Computed values

[r²SCAN+rVV10] Hf2PS2 in P63/mmc, hexagonal: volume = 20.7 Å³/atom
[GGA-PBE] TiNb3O6 in R-3, rhombohedral: volume = 13.3 Å³/atom
[r²SCAN] GdCu3O6 in C2/m, monoclinic: volume = 13.1 Å³/atom
[r²SCAN+rVV10] Cs2NaAcI6 in P21/c: volume = 47.4 Å³/atom
[r²SCAN] Ba3O(CO4) in I4/mcm, tetragonal: volume = 15.4 Å³/atom
[GGA-PBE] Cs4PtGe4 in I-4, tetragonal: volume = 43.9 Å³/atom
[r²SCAN+rVV10] ordered CoBr1.5Cl0.5 in P3m1, trigonal: volume = 24.5 Å³/atom
[HSE] CoMn3O4 in Pm, monoclinic: volume = 12.9 Å³/atom
[r²SCANh] Ba2LuBiO6 in R-3, rhombohedral: volume = 15.4 Å³/atom
[r²SCAN] KHSO4 in P41, tetragonal: volume = 15.5 Å³/atom; vs experiment: KHSO4 (Pbca): volume 13.96 Å³/atom (294 K, diffraction)
[HSE] α-Fe2O3 in R-3c, rhombohedral: volume = 10.0 Å³/atom; vs experiment: volume 10.09 Å³/atom (diffraction)
[r²SCAN0] ordered Rb0.25Li0.75F in P-62c, hexagonal: volume = 14.3 Å³/atom